* CaZn2F6 (P-31m): a hybrid's calculation of manganese's light (HSE06 ΔSCF on r²SCAN+U's structure, scaled to measurement) photon energy of Mn(II) emission 2.065 eV
* LiCuAl2Te4 (I-4): r2SCAN D_calc 4.62 g/cm³, ΔE vs. competing phases 10 meV per atom, cohesive energy (E_coh) 3.35 eV atom⁻¹
* chalcopyrite ZGP: r2SCAN D_calc 4.17 g/cm³, ΔE vs. competing phases -42 meV per atom, cohesive energy (E_coh) 3.32 eV atom⁻¹ [measured: density = 4.17 g/cm³ (chalcopyrite)]
* (20-1) Ti4C3 surface (C2/m): r2SCAN work function 4.19 eV
* (001) Ag19Cu21 surface (P1): r2SCAN (remark: on the CuAg side of (001), next to Ag and Cu) r2SCAN energy of H2O fragments coadsorbed on neighboring sites 0.01 eV
* (110) zinc-blende cadmium sulphide surface (F-43m): r²SCAN+rVV10 semilocal ionisation potential IP = E_vac − EV 6.26 eV, electron affinity at the semilocal level 4.70 eV [measured: CdS (P63mc): electron affinity = 4.5 eV; CdS (phase not stated): ionisation energy = 6.7 eV (single crystal, (110) face, 1x1 surface)]
* (10-11) Hf3GeC2 surface (P63/mmc): r2SCAN surface formation energy 2.25 J/m²
* In2Y5O2 (Imma): r2SCAN net spin moment 0.00 μB per atom
* K2P (R-3m): r2SCAN volume 31.1 Å3/atom
* Mo2Hg3O9 (P21/m): HSE06 net spin moment 0.00 μB per atom
* Sn3SbTe2 (Pnma): r²SCAN+rVV10 D_calc 6.69 g/cm³, ΔE vs. competing phases 21 meV per atom, cohesive energy (E_coh) 3.21 eV atom⁻¹, DOS at the Fermi level 0.37 per eV per atom
* ZnCa2N2 (I4/mmm): HSE06 with spin-orbit coupling where it matters, at 300 K density of states effective mass for electrons mde with the HSE06 hybrid functional 4.84 m₀